Computed values

## KFe2Se3 in Cmcm
AM05 results
net magnetic moment: 0.95 μB/atom

## TiMoS3Se in P3m1, +1.5% biaxial strain in the (0001) plane, other dimensions held
LDA results
calculated band gap: 0.00 eV

## SiO2 in P6222, no. 180, -1.5% biaxial strain in the (10-10) plane
MACE-MPA-0 (machine-learned potential) results
lowest optical phonon at the zone centre (negative if imaginary): -85.20 cm⁻¹

## TiGeSi in C2/c, no. 15
r2SCAN results
density of states within about 0.2 eV of the Fermi level: 0.341 states/eV per atom

## TaMoS4, sheet, on the lattice of TaMoSe4
rev-vdW-DF2 results
density of states within about 0.2 eV of the Fermi level: 0.399 states/eV per atom

## InS, free-standing 2D crystal
PBEsol results
ionization energy: 6.41 eV

## Rb2NiTe2 in Immm, no. 71, +3% shear strain between [100] and [010]
PET-MAD-S 1.6 (machine-learned potential) results
lowest optical phonon at the zone centre (negative if imaginary): 42.50 cm⁻¹

## ordered Mg0.4Zn0.6O in Imm2, no. 44
PBEsol results
hole mass (harmonic mean over directions): 1.195 m_e

## TaPbS2 in P63/mmc, no. 194
PBEsol results
volume: 21.4 Å³/atom

## TiCu in P-6m2, no. 187, at 7.5 GPa
PBEsol results
volume: 13.0 Å³/atom
experimental value: TiCu (P4/mmm) at ambient pressure: volume = 14.08 Å³/atom (diffraction)

## ordered NaCl0.8Br0.2 in R-3m, no. 166
r2SCAN results
volume: 22.5 Å³/atom

## Ce2ZrO6 in P-3m1, +1.6% biaxial strain in the (0001) plane
PBE results
lowest optical phonon at the zone centre (negative if imaginary): -50.27 cm⁻¹
mean electronic relative permittivity: 7.409
long-wavelength refractive index (mean over directions): 2.722

## YSc2InN4 in I-4m2, -2% uniaxial strain along [110]
LDA results
calculated band gap: 0.50 eV

## HfTiSe2Te2 in P3m1, no. 156, -1% biaxial strain in the (0001) plane
LDA results
density of states within about 0.2 eV of the Fermi level: 0.314 states/eV per atom

## KLiTa2O6 in R32
PBEsol results
hole mass (harmonic mean over directions): 2.115 m_e

## ordered Si0.5Ge0.5O2 in P1, no. 1, at 4 GPa
r2SCAN results
mean electron effective mass: 0.54 m_e

## Al2InGaO6 in P-3m1, no. 164, +0.8% biaxial strain in the (0001) plane
PBE results
volume: 10.7 Å³/atom

## Pt3Ni3Sn2 in P-4m2
PET-OMat-S (machine-learned potential) results
bulk modulus: 178 GPa

## 4H-Au
PET-OMat-S (machine-learned potential) results
remark: without LO-TO splitting
highest zone-center phonon frequency: 135 cm-1

## Ti8C5 in R-3m, no. 166, at 12 GPa
revPBE results
calculated band gap: 0.00 eV

## Ga6Se5S, free-standing 2D crystal
PBE0@PBE results
remark: doubtful
electron affinity: 2.97 eV

## AlAs, -1.5% biaxial strain in the (001) plane
PBE results
calculated smallest direct gap: 1.835 eV
experimental value: unstrained AlAs (F-43m): smallest direct gap = 3.0 eV (300 K)

## VMo2TaC4 in R3m, no. 160, -4.5% biaxial strain in the (10-10) plane
revPBE results
calculated band gap: 0.00 eV

## AgBiO2 in P4mm, no. 99
PBE+D3(BJ) results
volume: 15.2 Å³/atom

## ordered NiGe0.25Si0.75 in R3, no. 146, -1.5% biaxial strain in the (11-20) plane
MACE-MPA-0 (machine-learned potential) results
energy relative to the unstrained cell: 4.221 meV/atom
mean in-plane stress, positive in tension: -3.871 GPa

## Zn4CdSeTe4 in P4mm, no. 99
PET-MAD-S 1.6 (machine-learned potential) results
remark: without LO-TO splitting
highest zone-center phonon frequency: 147 cm-1

## MoAl in Cmmm, no. 65
r2SCAN results
remark: without LO-TO splitting
highest zone-center phonon frequency: 368 cm-1

## Ge3As4 in I-43d, no. 220, -1.6% biaxial strain in the (001) plane
SevenNet-l3i5+D3(BJ) (machine-learned potential) results
remark: without LO-TO splitting
highest zone-center phonon frequency: 237 cm-1

## MgSiAs2O8 in Amm2, no. 38, on the lattice of MgSiP2O8
HSE06@PBE results
calculated band gap: 4.56 eV

## BaSrHf2O6 in Fm-3m, no. 225
TPSS results
remark: doubtful: it includes the strain energy of another functional's geometry
formation energy: -3.41 eV/atom

## cubic Cs3AlF6 in Fm-3m, +2% uniaxial strain along [111], other dimensions held
PBEsol results
energy relative to the unstrained cell: 0.892 meV/atom
uniaxial stress, positive in tension: 0.660 GPa

## CaPbHfTiO6 in P-421m, no. 113
PBE results
density: 7.393 g/cm³
mean distance to the nearest neighbour: 2.112 Å
lattice constant a: 5.617 Å
lattice constant c: 8.111 Å